First-principles data

- Sr3In2O4Te2 in R-3m, at 1.5 GPa: HSE12 calculated band gap 0.00 eV
- CaPb₃Ge₂O₈ in C2, No. 5, +1% uniaxial strain along [010], other dimensions held: r2SCAN strain-induced change in total energy 0.531 meV/atom, stress along the uniaxial loading direction (positive for tension) 1.092 GPa
- SrMgO₄ in C2, No. 5, +1% biaxial strain in the (100) plane: AM05 conduction-band effective mass 1.43 m₀
- cubic perovskite CaNbO₃ in Pm3̄m, No. 221: SCAN+rVV10 volume 12.7 Å³/atom
- LaRuPbSi in P2₁/m, No. 11, +2% uniaxial strain along [010], other dimensions held: PET-OMat-S (machine-learned potential) strain-induced change in total energy 4.029 meV/atom, stress along the uniaxial loading direction (positive for tension) 2.749 GPa
- Ti₁₅Al₆Bi₂As in Fmmm, No. 69, on the lattice of Ti15In6Bi2As: PBEsol calculated band gap 0.00 eV
- SnZn₂SeTe₂ in P3m1, No. 156: HSE06 calculated band gap 0.79 eV
- NbO in I4̄m2, No. 119: r2SCAN (remark: doubtful) density of states N(E) averaged over approximately EF ± 0.4 eV 0.624 states/eV per atom
- CrIr4 in I4/m: MACE-MPA-0 (machine-learned potential) lowest ω_opt(Γ) (< 0 if imaginary) 105.2 cm^-1
- TiSSe, sheet: LDA lowest ω_opt(Γ) (< 0 if imaginary) 143.4 cm^-1
- YFe₂Ge₂ in I4/mmm, No. 139, +0.75% biaxial strain in the (001) plane: PBEsol (remark: doubtful) unit-cell edge length c 9.815 angstrom [experiment: unstrained YFe2Ge2 (ThCr2Si2-type tetragonal, I4/mmm): a = 3.968, c = 10.463 Å (X-ray powder diffraction refinement)]
- ordered Sn₀.₅Ge₀.₅ in F4̄3m, No. 216: PET-OMat-S (machine-learned potential) Hill-averaged shear modulus GH 27.00 GPa, aggregate Young's modulus Y (VRH) 67.05 GPa, elastic tensor component C11 67.44 GPa, elastic tensor component C12 31.22 GPa, elastic tensor component C44 35.28 GPa, Voigt-Reuss-Hill Poisson ratio ν_VRH 0.242
- Pb6ZnSTe6 in R3m: PET-OMAD-S (machine-learned potential) elastic tensor component C44 23.64 GPa, Voigt-Reuss-Hill Poisson ratio ν_VRH 0.390
- ZrSnSSe₃ in Cm, No. 8, +0.8% biaxial strain in the (100) plane: rev-vdW-DF2 density of states N(E) averaged over approximately EF ± 0.2 eV 0.285 states/eV per atom, strain-induced change in total energy 1.063 meV/atom, half-trace of the in-plane stress tensor (compression negative) 0.754 GPa
- IrTeBr in P3m1, No. 156: rev-vdW-DF2 elastic tensor component C13 20.49 GPa, elastic tensor component C33 25.13 GPa, elastic tensor component C44 11.78 GPa, Voigt-Reuss-Hill Poisson ratio ν_VRH 0.273
- Sc₄RhPd₂Ga in R3̄m, No. 166: MACE-MPA-0 (machine-learned potential) Hill-averaged shear modulus GH 38.86 GPa, aggregate Young's modulus Y (VRH) 102.7 GPa, elastic tensor component C11 153.3 GPa, elastic tensor component C12 74.19 GPa, elastic tensor component C13 61.20 GPa, elastic tensor component C33 164.1 GPa
- Sc₄SbS₂ in Cmcm, No. 63: PET-OMAD-S (machine-learned potential) bulk modulus B0 88 GPa
- Ca₂Pd₃AgGa₄ in P4̄m2, No. 115, -1% biaxial strain in the (001) plane: r2SCAN (001) out-of-plane strain 1.304 %
- beta-ZnMoO₄: r2SCAN volume 10.9 Å³/atom [experiment: ZnMoO4 (P-1): volume 14.27 Å³/atom (diffraction)]
- In₅GaSb₆ in P3m1, No. 156, at 2 GPa: r2SCAN volume 32.8 Å³/atom
- Fr2AsOF5 in I4mm, at 3 GPa: HSE06 conduction-band effective mass 0.58 m₀
- C54 RuAl₂, +2.4% uniaxial strain along [010]: PET-OMat-S+D3(BJ) (machine-learned potential) volume 13.8 Å³/atom
- ordered Ga₀.₂₅Sc₀.₇₅N in Imm2, No. 44: PBEsol volume 12.7 Å³/atom
- MnPtSi₂ in P2₁, No. 4, no spin: PBEsol volume 12.9 Å³/atom
- CsBrF₆ in R3̄m, No. 166, -1.5% uniaxial strain along [0001]: r2SCAN strain-induced change in total energy 0.393 meV/atom, stress along the uniaxial loading direction (positive for tension) -0.260 GPa
- Lu₂ScNbO₇ in Cmcm, No. 63: EV93 directionally averaged hole effective mass (harmonic mean) 3.221 m₀
- Ca2N in R-3m: r²SCAN+D3(BJ) (remark: without LO-TO splitting) highest-frequency Γ mode without LO–TO splitting 426 cm^-1
- ZnO, -1.2% biaxial strain in the (10-10) plane: HSE06 calculated band gap 2.48 eV [experiment: unstrained ZnO (wurtzite, P63mc): band gap 3.37 eV (bulk)]
- Hf₂CN in P4/nmm, No. 129: HSE06 (remark: doubtful: it includes the strain energy of another functional's geometry) total energy with respect to the Pmm2-ordered phase 12.88 meV/atom
- ordered Co₃NiSi₀.₅Ge₁.₅ in P3m1, No. 156: PET-OMat-S (machine-learned potential) lowest ω_opt(Γ) (< 0 if imaginary) 62.38 cm^-1
- PdS₆Br₂ in P1̄, No. 2, -1% uniaxial strain along [001]: HSE06 calculated band gap 1.96 eV
- Pd₂AuTe₆ in P3̄1m, No. 162: r2SCAN volume 25.4 Å³/atom